Calculated properties

Calculations on VSi (F-43m) with MACE-MPA-0 (machine-learned potential) yield a relative energy vs. the Cmmm polymorph of 1280 meV/atom.

Calculations on alpha-Ti (P6_3/mmc) with SevenNet-l3i5 (machine-learned potential) yield a K0 of 118 GPa. In experiments on Ti (P63/mmc), the bulk modulus is 108.4 GPa (α (hcp), 293 K).

With PBE+D3(BJ), we obtain for MoReS2Se2 (Cm) (+3% biaxial strain in the (100) plane, other dimensions held) an average DOS within approximately ±0.2 eV of the Fermi level of 0.518 states/eV per atom, a strain energy of 18.48 meV/atom and a mean in-plane stress σ∥ (positive = tensile) of 5.182 GPa.

With TASK, we obtain for Al2S3 (R-3c) (-3% biaxial strain in the (0001) plane) a theoretical band gap of 3.47 eV. In experiments on unstrained Al2S3 (wurtzite), the band gap is 4.1 eV (298 K).

With GGA-PBEsol, we obtain for AgCuAuSn (F-43m) an average DOS within approximately ±0.2 eV of the Fermi level of 0.227 states/eV per atom and a ⟨vF⟩ of 10.99 10⁵ m/s.

With PBE+U, we obtain for BiMn2NiO6 (Cmcm) a mean atomic volume of 13.2 Å³ per atom.

With r2SCAN meta-GGA, we obtain for tetragonal InTe (I4/mcm) (+4.5% shear strain between [001] and [100]) a theoretical minimum direct energy gap of 0.229 eV. Experiment gives unstrained InTe (tetragonal TlSe-type, I4/mcm) a band gap of 0.4 eV (77 K, scanning tunnelling spectroscopy).

With PBEsol+D3, we obtain for ordered Ga0.25Al0.75N (P-4m2) (at 5 GPa) a mean atomic volume of 10.5 Å³ per atom.

With GGA-PBE, we obtain for a sheet of TlBr (+1.6% biaxial strain in its plane) an ionization energy of 5.56 eV.

With GGA-PBE, we obtain for HfSiO4 (Cmmm) (+2.4% biaxial strain in the (001) plane) an a-axis length of 6.530 Å, a unit cell dimension b of 6.737 Å, a lattice constant c of 2.939 Å, a crystal density of 6.951 g/cm^3, a nearest-neighbor distance averaged over all atoms of 1.887 Å and a distance from hafnium to the closest atom in its first coordination shell of 2.055 Å. Experiment gives unstrained HfSiO4 (zircon type (hafnon), I41/amd) a density of 6.97 g/cm³ (synthetic).

With GGA-PBEsol, we obtain for BaSrTi2O6 (Fm-3m) (-1% biaxial strain in the (111) plane) a strain energy of 3.221 meV/atom and a mean in-plane stress σ∥ (positive = tensile) of -3.988 GPa.

With GGA-PBE, we obtain for HgZn3S4 (P3m1) (+1.5% biaxial strain in the (0001) plane, other dimensions held) an effective mass of electrons of 0.12 m0.

Calculations on AlNbP2Cl2 (P2/m) with r2SCAN+rVV10 (remark: doubtful) yield an average DOS within approximately ±0.2 eV of the Fermi level of 0.518 states/eV per atom.

With BKS (force field), we obtain for SiO2 (C222_1) (+3% uniaxial strain along [001]) a strain energy of 3.106 meV/atom and a uniaxial stress (tension positive) of 2.038 GPa.

With PET-MAD-S 1.6 (machine-learned potential), we obtain for Cd3Cu5 (Pmm2) a K0 of 97 GPa.

Calculations on ZnC2S4 (P2_1/c) (-0.5% uniaxial strain along [001]) with r2SCAN+D3(BJ) yield a longest S–X distance (X = first-shell neighbor) of 1.686 Å and a strain averaged over the two transverse directions of 0.122 %.